r²SCAN+rVV10 run on TbRb5O4 (space group Pmmn, No. 59) finished: energy of formation = -1.86 eV/atom
r²SCAN+rVV10 run on TcMoHf (space group Cmcm, No. 63) finished: energy of formation = -0.27 eV/atom
r²SCAN+U run on Ca2Pd3O8 (space group C2/m) finished: energy of formation = -1.52 eV/atom
r²SCAN+U run on VMgNaO4 (space group Pnma, No. 62) finished: energy of formation = -2.60 eV/atom
HSE06 run on Ag3AsS3 (space group R3c) finished: energy of formation = -0.18 eV/atom; vs lab value: formation enthalpy -111 kJ/mol (by high-temperature calorimetry)
r²SCAN+rVV10 run on In7Ba2Li (space group P-4m2, No. 115) finished: energy of formation = -0.51 eV/atom
rev-vdW-DF2 run on AuSCl (space group P2_1/c, No. 14) finished: energy of formation = -0.23 eV/atom
r²SCAN+rVV10 run on NaCl-type lanthanum nitride finished: energy of formation = -1.58 eV/atom; vs lab value: formation enthalpy -72 kcal/mol (NaCl type)
r²SCAN run on Sr2GdRuO6 (space group P21/c) finished: energy of formation = -2.68 eV/atom
r²SCAN+rVV10 run on VAcO4 (space group P2_1/c, No. 14) finished: energy of formation = -3.36 eV/atom
r²SCAN run on ZnFeMn2N (space group P4/mmm, No. 123) finished: energy of formation = -0.28 eV/atom
r²SCAN+U run on Cu3SiO4 (space group I-42m, No. 121) finished: energy of formation = -1.48 eV/atom
r²SCAN+U run on Nb2Ti3Ni3Li4O16 (space group P1, No. 1) finished: energy of formation = -2.59 eV/atom
r²SCAN run on potassium heptafluoroprotactinate(V) (space group C2/c, No. 15) finished: energy of formation = -3.77 eV/atom
HSE06 run on Cu2ZnSiTeSe3 (space group P1) finished: energy of formation = -0.48 eV/atom
r²SCAN run on GaMg2CuS4 (space group I-42m, No. 121) finished: energy of formation = -1.16 eV/atom
r²SCAN+rVV10 run on Ga5N3S3 (space group Pmm2, No. 25) finished: energy of formation = -0.63 eV/atom
r²SCAN+rVV10 run on ordered HgSn0.5Ge0.5As2 (space group I-4, No. 82) finished: energy of formation = -0.01 eV/atom
rev-vdW-DF2 run on Pt7Sb (space group Fm-3m, No. 225) finished: energy of formation = -0.09 eV/atom
r²SCAN run on ZrLi2TeO6 (space group R3, No. 146) finished: energy of formation = -2.30 eV/atom
r²SCAN+rVV10 run on Sr4BiAsO (space group I4mm) finished: energy of formation = -1.81 eV/atom
rev-vdW-DF2 run on SbTeSe4 (space group P2/m, No. 10) finished: energy of formation = -0.08 eV/atom
r²SCAN run on Zr2Fe2Ca3SiO12 (space group I4_1/acd, No. 142) finished: energy of formation = -3.06 eV/atom
HSE06+D3 run on SiTeS (space group Ima2, No. 46) finished: energy of formation = -0.34 eV/atom